Computed values

Q: What does DFT (PBE) give for AgPdGa<sub>6</sub> [P4/mmm]?
A: The density is 6.910 g/cm³, the ⟨d<sub>NN</sub>⟩ is 2.630 Å, the a-axis lattice constant is 4.035 Å, the lattice parameter c is 9.338 Å and the mean distance between the silver site and the 16 closest atoms is 3.378 Å.

Task: estimate the HSE06@PBE result for Li<sub>2</sub>GeMoO<sub>6</sub> [R-3] (at 6 GPa).
Answer: computed VBM–CBM gap 4.1 eV

Q: What does DFT (r2SCAN) give for WGeSi [Cmmm] (-1.2% biaxial strain in the (001) plane)?
A: The mean density of states in a window of roughly ±0.2 eV centred on E<sub>F</sub> is 0.121 states/eV per atom.

Q: What does DFT (PBE) give for Ru<sub>3</sub>Pt<sub>2</sub>Ni<sub>3</sub> [P4mm]?
A: The mean density of states in a window of roughly ±0.2 eV centred on E<sub>F</sub> is 1.284 states/eV per atom.

Q: What does MACE-MPA-0 (machine-learned potential) give for L12 VRh<sub>3</sub>?
A: The polycrystalline shear modulus in the Voigt-Reuss-Hill approximation is 147.1 GPa, the isotropic Young's modulus in the Voigt–Reuss–Hill (VRH) scheme is 371.4 GPa, the second-order elastic constant C<sub>11</sub> is 410.8 GPa, the second-order elastic constant C<sub>12</sub> is 185.7 GPa, the second-order elastic constant C<sub>44</sub> is 175.9 GPa and the Poisson's ratio ν<sub>H</sub> in the Hill approximation is 0.263.

Q: What does DFT (PBEsol) give for rutile NiF<sub>2</sub> (remark: not the ground state; doubtful)?
A: The computed VBM–CBM gap is 0.5 eV.
Experimentally, it has a band gap of 9.0 eV.

Q: What does WC give for FeMoPAs [P3m1]?
A: The DOS at E<sub>F</sub> is 0.659 states/eV per atom and the average electron speed at the Fermi level is 2.830 10⁵ m/s.

Task: estimate the DFT (PBEsol) result for anatase (TiO<sub>2</sub>) (+1.5% biaxial strain in the (001) plane).
Answer: average volume per atom 11 Å3/atom
In experiments on unstrained TiO2 (I41/amd), the volume is 12.01 Å³/atom (diffraction).

Task: estimate the PW91 result for Ru<sub>2</sub>GeSi [P2<sub>1</sub>] (remark: doubtful: the gap is so narrow that the bands may be crossed or inverted).
Answer: computed E<sub>g</sub> (direct) 0.281 eV
In experiments on RuSi0.5Ge0.5 (alloy, P213), the band gap is 0.2 eV (electrical transport).

Task: estimate the DFT (PBEsol) result for GaAlAs<sub>2</sub> [P3m1] (remark: without LO-TO splitting).
Answer: highest optical phonon frequency at Γ 354 cm-1

Task: estimate the hybrid DFT (HSE06) result for ScInN2 [P3m1] (on the lattice of ScGaN2).
Answer: computed VBM–CBM gap 3.0 eV

Q: What does DFT (PBE) give for Ti2PN [P4/mmm] (at 9 GPa)?
A: The computed VBM–CBM gap is 0.0 eV.

Q: What does HSE06@PBE give for LiNbO<sub>2</sub> [P6<sub>3</sub>/mmc] (+0.5% biaxial strain in the (11-20) plane)?
A: The computed E<sub>g</sub> (direct) is 2.369 eV.

Q: What does PBEsol0 give for YScIn<sub>2</sub>N<sub>4</sub> [R-3m] (-4.5% uniaxial strain along [11-20])?
A: The computed E<sub>g</sub> (direct) is 3.504 eV.

Task: estimate the PBE+D3(BJ) result for HfSSe [P3m1].
Answer: average volume per atom 23 Å3/atom

Task: estimate the WC result for Mn<sub>2</sub>Co<sub>2</sub>N [P4/mmm] (+2% biaxial strain in the (110) plane).
Answer: mean density of states in a window of roughly ±0.2 eV centred on E<sub>F</sub> 1.253 states/eV per atom, spin polarisation of the electronic states near the Fermi level -11.21 % and highest spin magnetic moment among all atomic sites 1.875 Bohr magnetons

Task: estimate the DFT (PBE) result for HfTiO<sub>4</sub> [I-4m2] (remark: without LO-TO splitting).
Answer: highest optical phonon frequency at Γ 661 cm-1

Task: estimate the PBE+D3(BJ) result for LiOH [P4/nmm] (-1.5% uniaxial strain along [100]).
Answer: strain-induced change in total energy 0.538 meV/atom and uniaxial stress σ (positive in tension) -1.048 GPa

Q: What does DFT (r2SCAN) give for α-ThSi2-type LaSi<sub>2</sub> (+2.25% shear strain between [110] and [001])?
A: The mean density of states in a window of roughly ±0.2 eV centred on E<sub>F</sub> is 0.429 states/eV per atom, the strain-induced change in total energy is 1.710 meV/atom and the tangential stress is 1.036 GPa.

Q: What does DFT (PBEsol) give for Pt<sub>4</sub>Pd<sub>2</sub>GeSi<sub>2</sub> [Immm] (+1.5% uniaxial strain along [010])?
A: The computed VBM–CBM gap is 0.0 eV.

Q: What does rev-vdW-DF2 give for 1T-FeCl2 [P-3m1] (-3% biaxial strain in the (0001) plane)?
A: The mean density of states in a window of roughly ±0.2 eV centred on E<sub>F</sub> is 0.713 states/eV per atom, the average electron speed at the Fermi level is 1.700 10⁵ m/s, the spin polarisation of the electronic states near the Fermi level is -100 %, the highest spin magnetic moment among all atomic sites is 3.479 Bohr magnetons, the strain-induced change in total energy is 11.49 meV/atom and the average in-plane normal stress (+ tensile, − compressive) is -2.984 GPa.
In experiments on unstrained FeCl2 (hexagonal, R-3m), the ordered moment is 4.4 μB (for Fe, neutron diffraction).

Q: What does DFT (PBEsol) give for Hf<sub>3</sub>Zr<sub>2</sub>N<sub>5</sub> [I4/mmm] (+2.25% shear strain between [100] and [001])?
A: The mean density of states in a window of roughly ±0.2 eV centred on E<sub>F</sub> is 0.308 states/eV per atom, the strain-induced change in total energy is 2.228 meV/atom and the tangential stress is 2.779 GPa.

Task: estimate the MEAM (force field) result for Mn<sub>2</sub>Fe<sub>3</sub>Ni<sub>5</sub> [P2/m] (+3% biaxial strain in the (001) plane) (remark: doubtful: it relaxed to a cell whose proportions differ from the given one's by over 8%).
Answer: strain-induced change in total energy 16.47 meV/atom and average in-plane normal stress (+ tensile, − compressive) 7.266 GPa

Task: estimate the DFT (PBE) result for BaSr<sub>2</sub>Hf<sub>3</sub>O<sub>9</sub> [P-3m1].
Answer: average volume per atom 14 Å3/atom